h-scandium mononitride [P63/mmc, hexagonal] was studied in PBE, where its volume equals 13.6 Å³ per atom. Measurements on ScN (Fm-3m) find a volume of 10.94 Å³/atom (diffraction).